trigonal Ga3AlIn2N6(10-10) surface (space group P31m), 9.9 Å thin film by PBE+D3(BJ) → ionization energy 5.41 eV
wurtzite AlN (space group P63mc), (11-20) surface, 7.8 Å film by PBEsol → ionization energy 5.72 eV; vs experiment: AlN (P63mc): ionisation energy = 9.5 eV (air-exposed epitaxial film, unchanged after sputter and anneal, synchrotron ARUPS)
tetragonal BiSb3O4Br4 (space group I4mm) by PBE+D3(BJ) → conduction-band effective mass 0.38 m_0
monoclinic RbAuI3(010) surface (space group C2/m), 11.8 Å thin film by PBEsol → ionization energy 5.84 eV
orthorhombic SrSc2ZrO6 (space group Pmc2_1), Sc_i⁰ defect, 40-atom supercell, referenced to the pure elements by MACE-MPA-0 (machine-learned potential) → energy of formation 3.73 eV
trigonal CdZn3O4 (space group P3m1) by PBEsol → calculated highest occupied to lowest unoccupied eigenvalue gap 0.131 eV
Ga5As4Sb (space group Cm), Te substituting for As (site 3 of 4), 1 in 12 by PBE+D3 (remark: doubtful: it includes the strain energy of another functional's geometry) → ΔE_sub 0.68 eV
orthorhombic V3B4(100) surface (space group Immm), 7.4 Å thin film by PBE → density of electronic states g(E) within roughly 0.2 eV on either side of the Fermi level 0.435 states/eV per atom
monoclinic MgSiO3 (space group C2/m) by AM05 → calculated band gap E_g 4.55 eV; vs experiment: MgSiO3 (enstatite, Pbca): band gap = 8.8 eV (300 K, normal-incidence specular reflectance)
ThRhSi3 (space group I4mm), (100) surface, 8.5 Å film by r2SCAN+SOC → work function 3.87 eV
orthorhombic Ga2AlAs2Sb(100) surface (space group Pmn2_1), 4.1 Å thin film by PBEsol → ionization energy 5.23 eV
AlBN2 (space group R3m), (11-20) surface, 8.5 Å film by HSE06@PBE → calculated band gap E_g 3.84 eV
VSnSe4 (space group P2/m), Br substituting for Se (next to 2 Sn and 1 V), 25% Br by rev-vdW-DF2 (remark: doubtful) → near-E_F spin polarization 31.54 %, total spin magnetic moment of the cell 0.341 μ_B, largest on-site spin moment 0.494 μ_B
hexagonal Co3Ge2(11-20) surface (space group P-6m2), 3.9 Å thin film by PBE → density of electronic states g(E) within roughly 0.2 eV on either side of the Fermi level 1.264 states/eV per atom, near-E_F spin polarization -52.31 %, largest on-site spin moment 1.261 μ_B
rhombohedral SnSi4C5 (space group R3m), Li_i⁰ defect, 30-site supercell by PBE → maximum displacement of a host atom from its unrelaxed position 0.092 angstrom
rhombohedral InSe, sheet, 1-layer by LDA → hole effective mass m_h* harmonically averaged over directions 3.676 m_0
FeCo8Se6S2 (space group I4/mmm) by PBEsol → density of electronic states g(E) within roughly 0.4 eV on either side of the Fermi level 0.556 states/eV per atom
rhombohedral Hf2ZrCN (space group R3m) by SevenNet-0 (machine-learned potential) → elastic constant C44 35.89 GPa, Poisson's ratio (Voigt–Reuss–Hill average) 0.359, longitudinal sound velocity v_l (polycrystalline) 4.906 km/s, transverse sound velocity v_t of the polycrystalline aggregate 2.299 km/s, Debye temperature from elastic constants 312.6 K
FeB-type TiSi (space group Pnma), (001) surface, 12.3 Å film by LDA → specific surface energy 2.87 J/m^2
orthorhombic Ta2O5(010) surface (space group Pmmn), 19.5 Å thin film by HSE06@PBE → calculated minimum direct band gap 3.873 eV; vs experiment: bulk Ta2O5 (Amm2): band gap = 4.0 eV (powder, diffuse reflectance)
6R-CaSi2 (space group R-3m), neutral Si vacancy (site 1 of 2), 24-atom cell, Ca-rich by r2SCAN → energy of formation 0.35 eV
trigonal Sn2SiGe3(11-20) surface (space group P3m1), 8.5-Å-thick slab passivated with hydrogen by PBE → conduction band minimum below the vacuum level 3.76 eV
β-CoAl, Co_Al⁰ defect, 32-site supercell by PBE → mean outward relaxation of the nearest neighbours around the defect -0.005 angstrom, maximum displacement of a host atom from its unrelaxed position 0.026 angstrom
InGaSe2 (space group Cm), sheet, 1 layer by PBE+D3(BJ) → average distance from each atom to its closest neighbor 2.537 angstrom, thickness between the outermost atoms 5.314 angstrom, a 3.894 angstrom, unit cell dimension b 20.25 angstrom
tetragonal MgPb(110) surface (space group P4/mmm), 10.4 Å thin film by PBE → average distance from each atom to its closest neighbor 3.235 angstrom, geometric slab thickness excluding atomic radii 8.043 angstrom, shortest interatomic distance 3.210 angstrom
tetragonal CoPdPt2Ge2Si2 (space group I4mm) by PBE (remark: doubtful: it includes the strain energy of another functional's geometry) → E_f -0.31 eV per atom
hexagonal CsNiCl3 (space group P6_3/mmc) by PET-OMat-S (machine-learned potential) → elastic constant C44 2.67 GPa, Poisson's ratio (Voigt–Reuss–Hill average) 0.323, longitudinal sound velocity v_l (polycrystalline) 2.624 km/s, transverse sound velocity v_t of the polycrystalline aggregate 1.343 km/s, Debye temperature from elastic constants 148.0 K; vs experiment: C44 = 6 GPa (295 K, ultrasonic phase comparison)
tetragonal Hf2ZrTiO8 (space group I-4), v_Ti⁰ defect, 48-atom supercell, referenced to the pure elements by MACE-MPA-0 (machine-learned potential) → energy of formation 14.34 eV
alpha-quartz GeO2(0001) surface (space group P3_221), 7.7 Å thin film by PBE → calculated band gap E_g 2.54 eV; vs experiment: bulk GeO2 (hexagonal, quartz type, P3121): band gap = 6.6 eV
Mg2HgZnO4 (space group Amm2), neutral Zn-on-Hg antisite, 32-atom cell, from the pure elements by r2SCAN+rVV10 (remark: doubtful: it includes the strain energy of another functional's geometry) → energy of formation -2.82 eV
dhcp Ag(0001) surface, 11.7 Å thin film by revPBE (remark: doubtful: it includes the strain energy of another functional's geometry) → specific surface energy 0.62 J/m^2; vs experiment: Ag (Fm-3m): mean surface energy = 1.14 J/m² (crystal-vapor)
tetragonal TiWO4(100) surface (space group I-4m2), 5.8 Å thin film by r2SCAN → average distance from each atom to its closest neighbor 1.852 angstrom, geometric slab thickness excluding atomic radii 5.922 angstrom, shortest interatomic distance 1.683 angstrom